compound  space group  case  method  result  lab value
WH  #194  -  r2SCAN  lattice constant a 2.924 Å; lattice constant c 4.742 Å; density 17.48 g/cm³; mean distance to the nearest neighbour 2.063 Å; mean distance from W to its 6 nearest neighbours 2.063 Å  -
In2GaBSb2P2  Pmm2  -  r2SCAN  lattice constant a 3.981 Å; lattice constant b 8.222 Å; lattice constant c 5.953 Å; density 5.246 g/cm³; mean distance to the nearest neighbour 2.366 Å  -
MgPb2SSe2  Cmc21  -  r2SCAN  lattice constant a 17.25 Å; lattice constant b 6.196 Å; lattice constant c 6.207 Å; density 6.294 g/cm³; mean distance to the nearest neighbour 2.629 Å; mean distance from Mg to its 4 nearest neighbours 2.558 Å  -
α-NaFeO2-type HfSrN2  -  -  PBEsol  lattice constant a 3.320 Å; lattice constant c 17.58 Å; density 8.730 g/cm³; mean distance to the nearest neighbour 2.335 Å  a = 3.345, c = 17.678 Å (powder X-ray diffraction)
AlCuSe2  #6  P = 0.5 GPa  rVV10  lattice constant a 3.924 Å; lattice constant b 3.924 Å; lattice constant c 5.613 Å; density 4.775 g/cm³; mean distance to the nearest neighbour 2.503 Å  AlCuSe2 (chalcopyrite, I-42d) at ambient pressure: density 4.7 g/cm³
WTe3Se8  #166  P = 1 GPa  r2SCAN+rVV10  lattice constant a 7.850 Å; lattice constant c 17.75 Å; density 6.303 g/cm³; mean distance to the nearest neighbour 2.639 Å; shortest distance from Te to its first shell of neighbours 2.799 Å; longest distance from Te to its first shell of neighbours 2.802 Å  -
TiW3C2Si2  #156  -  PBEsol  lattice constant a 3.096 Å; lattice constant c 12.16 Å; density 11.17 g/cm³; mean distance to the nearest neighbour 2.238 Å  -
YCdIn2  C2/m  -  r2SCAN  lattice constant a 6.490 Å; lattice constant b 6.518 Å; lattice constant c 4.527 Å; density 7.475 g/cm³; mean distance to the nearest neighbour 3.222 Å; mean distance from Cd to its 12 nearest neighbours 3.235 Å  -
Ga2Ti4VTa  #139  -  r2SCAN  lattice constant a 5.980 Å; lattice constant c 7.165 Å; density 7.295 g/cm³; mean distance to the nearest neighbour 2.771 Å; shortest distance from Ga to its first shell of neighbours 2.771 Å; longest distance from Ga to its first shell of neighbours 2.990 Å  -
CoGe2  #225  -  r2SCAN  lattice constant a 5.597 Å; density 7.736 g/cm³; mean distance to the nearest neighbour 2.424 Å; mean distance from Ge to its 4 nearest neighbours 2.424 Å  CoGe2 (face-centered orthorhombic): density 7.5 g/cm³
wolframite TaInO4  -  +0.5% uniaxial strain parallel to [010]  r2SCAN  lattice constant a 4.830 Å; lattice constant b 5.828 Å; lattice constant c 5.165 Å; density 8.220 g/cm³; mean distance to the nearest neighbour 1.963 Å; shortest distance from Ta to its first shell of neighbours 1.892 Å  TaInO4 (wolframite, P2/c): a = 4.826, b = 5.775, c = 5.155 Å (powder XRD, on the paper's own axes)
BaAu2O2  I41/amd  -  r2SCAN  lattice constant a 6.006 Å; lattice constant c 10.61 Å; density 9.773 g/cm³; mean distance to the nearest neighbour 2.148 Å  -